DFT results

1. defect chalcopyrite Ga2HgS4 in I-4, no. 82: r2SCAN+D3(BJ) harmonic mean of the directional hole effective masses 0.446 m₀
2. MgGeN2 in R3m, no. 160: DFT-PBEsol (remark: doubtful: the gap is so narrow that the bands may be inverted) harmonic mean of the directional hole effective masses 0.285 m₀
3. Zn2MgO3 in I-4m2, no. 119: GLLB-SC harmonic mean of the directional hole effective masses 0.886 m₀
4. LaRbS2 in R-3m, no. 166, on the lattice of KLaS2: DFT (LDA) (remark: doubtful) harmonic mean of the directional hole effective masses 0.681 m₀
5. BAlP2 in P3m1, no. 156: DFT-PBE harmonic mean of the directional hole effective masses 0.410 m₀
6. In2AlN3 in I-4m2: DFT-PBEsol harmonic mean of the directional hole effective masses 0.182 m₀, polycrystalline shear modulus in the Voigt-Reuss-Hill approximation 68.21 GPa, Hill-averaged Young's modulus 178.6 GPa, elastic stiffness c11 272.8 GPa, elastic stiffness c12 64.50 GPa
7. cuprite Cu2O, at 8 GPa: DFT-PBEsol harmonic mean of the directional hole effective masses 0.270 m₀, elastic stiffness c11 170.9 GPa, elastic stiffness c12 163.9 GPa, elastic stiffness c44 -5.03 GPa; vs experiment: Cu2O (Pn-3m) at ambient pressure: hole mass = 0.61 m_e; Cu2O (cubic, Pn-3m) at ambient pressure: C44 = 10.9 GPa; Cu2O (cuprite, simple cubic, Pn-3m) at ambient pressure: C11 = 121 GPa (quoted earlier experiment), C12 = 105 GPa (quoted earlier experiment)
8. In2ScN3 in P-3m1: mBJ harmonic mean of the directional hole effective masses 0.497 m₀
9. AlGaN2 in P3m1, no. 156, +2% biaxial strain in the (11-20) plane: PBEsol+D3 harmonic mean of the directional hole effective masses 0.529 m₀
10. GaInN2 in R-3m, no. 166, on the lattice of ScGaN2: DFT-PBEsol (remark: doubtful) harmonic mean of the directional hole effective masses 0.597 m₀
11. ScInN2 in P3m1, no. 156: DFT-PBEsol (remark: doubtful) harmonic mean of the directional hole effective masses 0.577 m₀
12. beta-SrCN2, -0.8% biaxial strain in the (0001) plane: mBJ harmonic mean of the directional hole effective masses 1.039 m₀
13. c-BP: PBE+D3(BJ) harmonic mean of the directional hole effective masses 0.283 m₀
14. layered LiCoO2 in R-3m: DFT-PBE harmonic mean of the directional hole effective masses 3.955 m₀
15. Al2BeC2 in P-3m1, no. 164: TPSS harmonic mean of the directional hole effective masses 0.519 m₀
16. ScAlN2 in P-4m2, +1.5% biaxial strain in the (100) plane: DFT-PBE harmonic mean of the directional hole effective masses 1.939 m₀, E_strain 5.647 meV atom⁻¹, average in-plane stress (tensile positive) 4.717 GPa
17. zinc-blende ZnSe: GLLB-SC harmonic mean of the directional hole effective masses 0.272 m₀; vs experiment: hole mass = 0.6 m_e (zincblende, 300 K)
18. rhombohedral perovskite NbKO3, at 2 GPa: WC (remark: doubtful) harmonic mean of the directional hole effective masses 1.480 m₀
19. α-quartz SiO2 in P3121, -1% biaxial strain in the (0001) plane: PBE+D3(BJ) (remark: doubtful) harmonic mean of the directional hole effective masses 3.322 m₀
20. AlBaGeH in P3m1, no. 156, -2% biaxial strain in the (0001) plane: DFT-PBE (remark: doubtful) harmonic mean of the directional hole effective masses 0.236 m₀
21. Al2InBN4 in P-42m, no. 111, +2% uniaxial strain along [001]: DFT-PBEsol harmonic mean of the directional hole effective masses 0.534 m₀, polycrystalline shear modulus in the Voigt-Reuss-Hill approximation 115.8 GPa, Hill-averaged Young's modulus 292.1 GPa, elastic stiffness c11 303.9 GPa, elastic stiffness c12 169.2 GPa
22. wurtzite ZnO in P6_3mc, no. 186: DFT-PBEsol harmonic mean of the directional hole effective masses 0.409 m₀, polycrystalline shear modulus in the Voigt-Reuss-Hill approximation 39.44 GPa, Hill-averaged Young's modulus 108.6 GPa, elastic stiffness c11 203.1 GPa, elastic stiffness c12 126.8 GPa; vs experiment: hole mass = 0.6 m_e (wurtzite, 298 K), shear modulus = 44.2 GPa (zincite, polycrystal, 298 K, 99% dense, ultrasonic interferometry), Young's modulus = 123 GPa (298 K, isotropic average from single-crystal elastic constants), C11 = 207 GPa (hexagonal, single crystal, 293 K, ultrasonic), C12 = 121.1 GPa (zincite, single crystal, 298 K)
23. ZnMg3O4 in Pm-3m, no. 221, -3% biaxial strain in the (001) plane, other dimensions held: LDA (VWN) (remark: doubtful) harmonic mean of the directional hole effective masses 0.852 m₀
24. antifluorite Rb2Se: revTPSS (remark: doubtful) harmonic mean of the directional hole effective masses 2.718 m₀